Simulation summary

tetragonal TaCu2LaBa2O8(103) surface [P4/mmm, no. 123], terminated by a half-occupied layer of O, with O beneath by DFT (r2SCAN) -> theoretical surface band gap 0.10 eV
tetragonal Ag6SiO8S(001) surface [I4_1/amd, no. 141], terminated by a half-occupied layer of Ag, with 4 O beneath by DFT (r2SCAN) -> Ag surface-atom displacement along the outward normal, referenced to the slab center -0.52 Å
Co3Pt5 [Cmmm], (010) surface, ending in CoPt3 over Co2Pt2 by DFT (r2SCAN) -> E_vac − EF 5.20 eV
orthorhombic As2SO6 [P2_12_12, no. 18], Al substitutional on As (Al_As) by r2SCAN+rVV10 with HSE06 band edges (remark: further charges may be stable) -> zero-phonon energy for hole capture at a centre of charge -1 3.72 eV, relaxation energy E_rel (hole capture, initial charge -1) 1.60 eV, mean phonon energy of the q → q + 1 hole-capture transition with q = -1 53 meV, classical barrier height Eb for nonradiative h⁺ capture at q = -1 0.70 eV, peak photon energy emitted if hole capture by the -1 charge state is radiative 2.12 eV, PL band width W(300 K) for hole capture by the -1 state 0.78 eV
corundum-type Ga2O3 by DFT (r2SCAN) -> dNN(Ga–O) 1.93 Å
monoclinic BaP3 [C2/m, no. 12], N substitutional on P (N_P), site 8j at 0.08 0.27 0.71 by r2SCAN+rVV10 with HSE06 band edges -> ε(0/1+) − Ev 0.17 eV, Ec − ε(0/1+) 0.99 eV
CdAlAsSe [R3m], (11-20) surface, ending in CdAlAsSe over CdAlAsSe, from the bulk band edges by hybrid DFT (HSE06) -> electron affinity χ 3.92 eV
claudetite II (As2O3) by r2SCAN+rVV10 -> volume 16.0 Å³ per atom [observed: volume = 15.41 Å³/atom (diffraction)]
B2 ZnMn [Pm-3m, no. 221], neutral vacancy on the Zn sublattice (V_Zn), Zn-rich by DFT (r2SCAN) -> unrelaxed defect formation energy 1.33 eV, Δμ_tot 0.0 Bohr magnetons
Cu3PO4 [I-42m], (101) surface, ending in O over Cu by DFT (r2SCAN) -> E_vac − EF 5.54 eV
Pd2TiIn [Fm-3m], (111) surface, ending in half a plane of Pd over Ti by DFT (r2SCAN) -> E_vac − EF 4.18 eV
alpha-BeCl2 [Ibam, no. 72], Li substitutional on Be (Li_Be) by hybrid DFT (HSE06) (remark: further charges may be stable) -> ε(1-/0) − Ev 1.61 eV, Ec − ε(1-/0) 6.24 eV
monoclinic HfCu2Te3 [C2/m, no. 12], Hf on the Cu site (Hf_Cu), site 4i at 0.05 0 0.15 by r2SCAN with HSE06 band edges (remark: further charges may be stable) -> ε(1+/2+) − Ev 0.02 eV, Ec − ε(1+/2+) 0.53 eV
orthorhombic Ni2YSi [Pnma, no. 62], dilute V solute by DFT (r2SCAN) (remark: it replaces Si; with a chemical potential of -1.57 eV for the replaced atom) -> solution energy relative to the elemental solute 1.03 eV
α-GaTe, H at an interstitial site (H_i) by r2SCAN+rVV10 with HSE06 band edges -> PL band width W(300 K) for hole capture by the 0 state 0.24 eV
rhombohedral Al2BaSb2O7 [R32, no. 155], vacancy on the O sublattice (V_O), site 18f at -0.0 0.59 0.07 by r2SCAN with HSE06 band edges -> number of unpaired electrons per defect of charge +2 0.00, number of unpaired electrons per defect of charge +1 1, number of unpaired electrons per defect of charge 0 0.00, number of unpaired electrons per defect of charge -1 1
Cu2O [Pn-3m], vacancy of O next to interstitial H by hybrid DFT (HSE06) (remark: the atom fills the vacancy) -> total magnetic moment in charge state +1 0 Bohr magnetons
hexagonal ordered Ba0.5Sr0.5As(11-20) surface [P-62m, no. 189], terminated by a half-occupied layer of Sr, with 2 Ba beneath and, on the other side, terminated by a half-occupied layer of Sr, with 2 Sr beneath by r2SCAN+rVV10 -> surface energy averaged over both terminations 0.84 J/m^2, average tensile surface stress (τ11 + τ22)/2 0.4 N/m
monoclinic Sn2Cu5Te7(001) surface [C2, no. 5], terminated by a half-occupied layer of Cu, with Te beneath by r2SCAN+rVV10 -> E_vac − EF 5.05 eV
monoclinic Hf3Sr2O8 [C2/m, no. 12], native Hf interstitial (Hf_i) by r2SCAN with HSE06 band edges -> number of unpaired electrons per defect of charge +4 0.00, number of unpaired electrons per defect of charge +3 1, number of unpaired electrons per defect of charge +2 0.00, number of unpaired electrons per defect of charge +1 1, number of unpaired electrons per defect of charge 0 0.00, number of unpaired electrons per defect of charge -1 1
NiPt5 [Cmmm], (010) surface, ending in 2 Pt over NiPt by DFT (r2SCAN) -> E_vac − EF 5.58 eV
orthorhombic MgB2C2(112) surface [Cmce, no. 64], terminated by a half-occupied layer of B4C2, with C beneath by DFT (r2SCAN) -> surface energy σ 1.88 J/m^2
monoclinic VScTe2O8 [P2_1/c, no. 14], vanadium on the Te site, site 4e at 0.35 0.74 0.28 by r2SCAN+rVV10 with HSE06 band edges -> number of unpaired electrons per defect of charge +1 0.00, number of unpaired electrons per defect of charge 0 1, number of unpaired electrons per defect of charge -1 2
CaFeO2Cl [C2/m], (10-1) surface, ending in Cl over FeO2, from the bulk band edges by r2SCAN+U -> electron affinity χ 3.63 eV